Calculated properties

In experiments on C (R-3m) at ambient pressure, the volume is 8.74 Å³/atom (diffraction). When 3R graphite (C) (under an applied pressure of 1 GPa) is calculated with vdW-DF-cx, the mean atomic volume is 8.4 Å³ per atom.

When titanium niobium nitride (Ti2Nb2N3) in I4/mmm is calculated with PET-OMat-S (machine-learned potential), the isotropic shear modulus μ (Hill approximation) is 132.8 GPa, the Young's modulus (Voigt–Reuss–Hill average) is 339.2 GPa, the elastic modulus C11 is 478.2 GPa, the elastic modulus C12 is 136.3 GPa, the elastic modulus C13 is 131.4 GPa and the elastic modulus C33 is 524.0 GPa.